Computed values

As measured, Cr3Si (Pm-3n) has a formation enthalpy of -140 kJ/mol (298 K). A15 Cr3Si was studied in RPBE, where its formation energy per atom equals -0.30 eV per atom. In the lab, Ni3S4 (Fd-3m) shows a formation enthalpy of -301.2 kJ/mol, or -0.446 eV/atom (298 K). polydymite (Ni3S4) was studied in r2SCAN-L, where its formation energy per atom equals -0.47 eV per atom. In experiments on LiFePO4 (Pnma), the formation enthalpy is -1616 kJ/mol (high-temperature drop calorimetry). Within LAK, LiFePO4 in Pnma is found to have a formation energy per atom of -2.28 eV per atom. stannite Cu2CdSnSe4 in I-42m was studied in vdW-DF2, where its formation energy per atom equals -0.39 eV per atom. In experiments on CrSi2 (P6222), the formation enthalpy is -23.1 kcal/mol (298 K). Within optB86b-vdW, C40 CrSi2 is found to have a formation energy per atom of -0.33 eV per atom. C15 LuRh2 in Fd-3m was studied in MS2, where its formation energy per atom equals -0.70 eV per atom. As measured, TiO2 (I41/amd) has a formation enthalpy of -938.7 kJ/mol, or -3.243 eV/atom (anatase, 298 K). anatase TiO2 was studied in LAK, where its formation energy per atom equals -3.37 eV per atom. Experimentally, NaNbO3 (Pbcm) has a formation enthalpy of -1315.9 kJ/mol (298 K). Within PBE, antiferroelectric orthorhombic NaNbO3 in Pbcm is found to have a formation energy per atom of -2.50 eV per atom. CdSc2S4 thiospinel was studied in r2SCAN+D4, where its formation energy per atom equals -1.84 eV per atom. Cd2Re2O7 in Fd-3m was studied in HSEsol, where its formation energy per atom equals -1.40 eV per atom. As measured, CoS2 (Pa-3) has a formation enthalpy of -153.13 kJ/mol (298 K). CoS2 in Pa-3 was studied in PBE+D3, where its formation energy per atom equals -0.50 eV per atom. Within PBE+D3, YCo3B2 in P6/mmm is found to have a formation energy per atom of -0.54 eV per atom.